* CsMn2P2 (I4/mmm): MS2 DOS within ~0.2 eV of EF 0.522 states/eV per atom, spin polarisation near the Fermi level -54.82 %, largest local magnetic moment (spin contribution) 2.072 μ_B; vs experiment: ordered moment 2.94 μB (for Mn, at 3.5 K, by neutron diffraction, on a powder)
* Ga3NAs2 (P3m1): PET-OMat-S (machine-learned potential) C44 35.42 GPa
* ordered Mg0.25Cd0.25Zn0.5S (Cm): SevenNet-0 (machine-learned potential) mean atomic volume 22 Å^3/atom
* AuAg2Cu3 (Fmm2): PBEsol formation enthalpy 0.3 eV per atom
* cadmium ferrite (I41/amd), +2% equibiaxial strain in (001): r2SCAN magnetic moment 0.0 μB per atom
* rhombohedral BiAlO3: LDA calculated E_gap 2.6 eV
* cubic bismuth stannate: r2SCAN me* 0.40 m_e
* TaNbN (P4/nmm): LAK DOS within ~0.2 eV of EF 0.514 states/eV per atom
* BaSnHf2O6 (P4/mmm): LDA mean atomic volume 14 Å^3/atom
* tetragonal cesium superoxide, -3.6% equibiaxial strain in (001): PBEsol unit-cell parameter a 4.168 Å, cell length c 7.192 Å, crystallographic density Dx 4.384 g/cm3, ⟨dNN⟩ 1.868 Å, min. Cs–1NN distance 2.926 Å, longest Cs bond length in the first coordination shell 3.022 Å; vs experiment: unstrained CsO2 (C11, CaC2 type, I4/mmm): a = 6.25 Å (face-centred tetragonal cell); unstrained CsO2 (C11a, I4/mmm): density 3.77 g/cm³
* IrCo3GeSi3 (R3): PBEsol C44 98.40 GPa, ν (Hill average) 0.316, polycrystalline P-wave velocity 6.240 km s⁻¹, polycrystalline transverse sound velocity 3.239 km s⁻¹, Debye temperature (elastic) 476.4 K
* sinoite (disilicon dinitride oxide): PBEsol me* 0.45 m_e
* MnCo3 (Pm-3m): PBE DOS within ~0.2 eV of EF 1.999 states/eV per atom, Fermi velocity averaged over the Fermi surface 2.125 10⁵ m/s, largest local magnetic moment (spin contribution) 0.003 μ_B; vs experiment: Co0.75Mn0.25 (alloy, Fm-3m): ordered moment 0.6 μB (for Co, average moment)
* Al2AsNO8 (P222): PBE+D3 me* 0.70 m_e
* TiSnO4 (Pnc2), ε_[010] = -0.8%, uniaxial: PBE (remark: doubtful) hole effective mass (harmonic mean over directions) 2.118 m_e
* ordered Mg0.25Cd0.25Zn0.5O (Cm), ε_[010] = -1.5%, uniaxial: PBEsol calculated E_gap 0.8 eV
* NbMoO4 (Pmn21): r2SCAN crystallographic density Dx 6.141 g/cm3, ⟨dNN⟩ 1.977 Å, unit-cell parameter a 2.817 Å, unit-cell parameter b 9.853 Å, cell length c 4.926 Å, average nearest-neighbor distance at the 6-coordinate Mo site 2.028 Å
* BaAl2PbO6 (R32): MACE-MPA-0 (machine-learned potential) (remark: without LO-TO splitting) ω_max(Γ) 642 cm^-1
* WGeSi2O8 (P3): MACE-MPA-0 (machine-learned potential) (remark: without LO-TO splitting) ω_max(Γ) 1056 cm^-1
* ordered W0.5Mo0.5Te2 (Cc): r²SCAN+rVV10 hole effective mass (harmonic mean over directions) 1.330 m_e
* RuPtPd2Si4 (Pm): BLYP DOS within ~0.2 eV of EF 0.408 states/eV per atom
* As3AlB2N6 (Amm2): r2SCAN (remark: doubtful) DOS within ~0.4 eV of EF 0.233 states/eV per atom
* InGaN2 (P3m1): r2SCAN calculated minimum direct energy gap 0.694 eV; vs experiment: In0.5Ga0.5N (alloy, wurtzite, P63mc): band gap 1.75 eV (film, 295 K, optical absorption)
* ordered Nb0.5Ta0.5 (Pm-3m): PBE B0 183 GPa